Q: What does PET-MAD-S 1.6 (machine-learned potential) give for InSeS in P21/c?
A: The volume is 26.3 Å³/atom.

Q: What does MACE-MPA-0 (machine-learned potential) give for HfFeIrGa in F-43m, cubic?
A: The volume is 14.9 Å³/atom.

Q: What does DFT (PBEsol) give for Ca3SeC3 in P-6m2, hexagonal?
A: The volume is 18.4 Å³/atom.

Q: What does AM05 give for ilmenite MgTiO3 (-3.6% uniaxial strain parallel to [1-100])?
A: The volume is 10.2 Å³/atom.
When unstrained MgTiO3 (R-3) is measured, the volume is 10.26 Å³/atom (diffraction).

Task: estimate the rMS-RPBEl result for BaHfAs2O8 in P-3, trigonal.
Answer: volume 16.6 Å³/atom

Task: estimate the DFT (r2SCAN) result for Cu2Au7 in P-31m, trigonal.
Answer: volume 16.4 Å³/atom

Q: What does DFT (r2SCAN) give for MgGeAs2 in I-42d?
A: The volume is 24.6 Å³/atom.

Task: estimate the hybrid DFT (HSE06) result for CsTlHgS2 in P2/c, monoclinic.
Answer: volume 38.8 Å³/atom

Task: estimate the PET-OMat-S (machine-learned potential) result for Co4NiPtGa6 in I4/mmm, tetragonal (at 15 GPa).
Answer: volume 11.7 Å³/atom

Task: estimate the DFT (PBEsol) result for WNb2C3 in Cm.
Answer: volume 11.0 Å³/atom

Q: What does SevenNet-l3i5 (machine-learned potential) give for bixbyite Y2O3?
A: The volume is 15.3 Å³/atom.
When Y2O3 (Ia-3) is measured, the volume is 14.87 Å³/atom (diffraction).

Q: What does hybrid DFT (HSE06) give for Ce2BiO2 in I4/mmm, tetragonal (remark: doubtful: it relaxed to a cell whose proportions differ from the given one's by over 8%)?
A: The volume is 22.8 Å³/atom.
Experiment gives it a volume of 22.35 Å³/atom (diffraction).

Task: estimate the DFT (r2SCAN) result for MgCdZn5S7 in R3m, rhombohedral.
Answer: volume 20.8 Å³/atom

Q: What does AM05 give for polar orthorhombic ZrO2?
A: The volume is 11.2 Å³/atom.
As measured, it has a volume of 11.28 Å³/atom (diffraction).

Q: What does r2SCAN+D4+SOC give for In3AlAs4 in P-4m2?
A: The volume is 26.7 Å³/atom.

Task: estimate the optB88-vdW result for CdI2-type SiS2 (+0.5% uniaxial strain parallel to [11-20]).
Answer: volume 18.6 Å³/atom
When unstrained SiS2 (I-42d) is measured, the volume is 21.34 Å³/atom (diffraction).

Q: What does optB86b-vdW give for Pt3Cu2 in R-3m, rhombohedral?
A: The volume is 14.1 Å³/atom.

Task: estimate the MACE-MPA-0 (machine-learned potential) result for ScInAl2N4 in C2/m, monoclinic (biaxial ε∥ = +1%, (001) plane).
Answer: volume 10.5 Å³/atom

Q: What does MACE-MPA-0 (machine-learned potential) give for TiCrNiAl in F-43m, cubic (+1.2% uniaxial strain parallel to [001])?
A: The volume is 13.4 Å³/atom.

Q: What does M06-SX give for NaAgPtCl6 in P312, trigonal?
A: The volume is 25.2 Å³/atom.

Q: What does DFT (r2SCAN) give for WCuNi2 in I-4m2?
A: The volume is 11.9 Å³/atom.

Q: What does DFT (PBEsol) give for NbIrP in P-62m, hexagonal?
A: The volume is 14.3 Å³/atom.

Task: estimate the vdW-DF-cx result for CaPdAl6 in P4/mmm, tetragonal.
Answer: volume 19.2 Å³/atom

Task: estimate the mBEEF result for CdSbAs in P3m1, trigonal.
Answer: volume 24.6 Å³/atom

Task: estimate the vdW-DF2 result for RbKNa2SeS in Imm2, orthorhombic.
Answer: volume 29.9 Å³/atom

Task: estimate the DFT (PBEsol) result for VPd2Au in P4/mmm, tetragonal (+1.5% uniaxial strain parallel to [100]).
Answer: volume 14.8 Å³/atom

Task: estimate the DFT (r2SCAN) result for AgMg2AlO4 in I-42m, tetragonal.
Answer: volume 12.2 Å³/atom

Q: What does Stillinger-Weber (force field) give for 4H-ZnS?
A: The volume is 19.7 Å³/atom.
As measured, it has a volume of 19.81 Å³/atom (4-layer polytype, diffraction).

Q: What does PET-OMat-S (machine-learned potential) give for hexagonal Pd2Ge (biaxial ε∥ = -3%, (0001) plane)?
A: The volume is 15.4 Å³/atom.

Q: What does HISS give for CoPt2 in C2/m, monoclinic?
A: The volume is 14.6 Å³/atom.

Task: estimate the hybrid DFT (HSE06) result for AlInS3 in Cc, monoclinic.
Answer: volume 27.4 Å³/atom

Q: What does PET-OMat-S (machine-learned potential) give for Ti3PtZn2 in P-3m1?
A: The volume is 15.7 Å³/atom.